DFT results

N-Nb2O5 (C2/m), -1.5% biaxial strain parallel to (100) by PET-OMAD-S (machine-learned potential) → energy difference ΔE with respect to the unstrained lattice 4.727 meV per atom, average in-plane normal stress (+ tensile, − compressive) -3.578 GPa
FeCu2Al4 (R3m), R3m ordered phase, 75% dissimilar pairs by r2SCAN meta-GGA → average volume per atom 13.6 Å³ per atom
NaIn2Cl3 (Immm) by DFT-LDA → calculated band-gap energy 1.67 eV
AsS (P-3m1) by OFR2 → calculated band-gap energy 0.16 eV; vs experiment: AsS (P21/c): band gap = 2.4 eV (single crystal, photoconductivity threshold)
SiH8 (I-4m2), P = 2 GPa by HSE06+D3 → average volume per atom 8.9 Å³ per atom
V2CrRh5 (Amm2), Amm2 ordered phase, 100% dissimilar pairs by r2SCAN meta-GGA (remark: not the ground state) → a-axis lattice constant 4.296 Å, unit cell dimension b 5.418 Å, length of lattice vector c 9.238 Å, density ρ 10.32 g/cm3, mean nearest-neighbor separation 2.625 Å
Sn2ZnSb2 (P3m1) by DFT (PBEsol) → calculated band-gap energy 0.00 eV
Al5PAs2Sb2 (I-4m2) by r2SCAN meta-GGA → vt (polycrystal) 3.283 km s⁻¹, Debye temperature from elastic wave velocities 372.0 K
V4HfSiN2 (P-6m2) by r2SCAN meta-GGA → formation energy -0.75 eV/atom
Ni5InAs (P4/mmm) by rMS-RPBEl → formation energy -0.18 eV/atom
CdGeTeO6 (P-31m), -0.5% biaxial strain in the (0001) plane by r²SCAN+D3(BJ) → density of states within about 0.4 eV of the Fermi energy 0.561 states/eV per atom, energy difference ΔE with respect to the unstrained lattice 0.812 meV per atom, average in-plane normal stress (+ tensile, − compressive) -1.832 GPa
ordered Ta0.5Nb0.5Te2 (R3m) by rVV10 → density of states within about 0.2 eV of the Fermi energy 0.789 states/eV per atom, Hill shear modulus 24.02 GPa, aggregate Young's modulus Y (VRH) 59.79 GPa, elastic stiffness coefficient c11 102.1 GPa, elastic stiffness coefficient c12 28.28 GPa, elastic stiffness coefficient c13 17.92 GPa
BaNaNiF6 (C2) by MACE-MPA-0 (machine-learned potential) (remark: doubtful) → bulk modulus 40 GPa
Zr2PtNiSi4 (Pm), +1.5% biaxial strain in the (100) plane by TPSS → density of states within about 0.2 eV of the Fermi energy 0.539 states/eV per atom
Cu7Si2 (P-3m1), P = 12 GPa by HSEsol → calculated band-gap energy 0.00 eV
HfZrAl (P63/mmc) by BEEF-vdW → density of states within about 0.2 eV of the Fermi energy 0.967 states/eV per atom, Hill shear modulus 58.69 GPa, aggregate Young's modulus Y (VRH) 149.6 GPa, elastic stiffness coefficient c11 192.3 GPa, elastic stiffness coefficient c12 93.39 GPa, elastic stiffness coefficient c13 57.33 GPa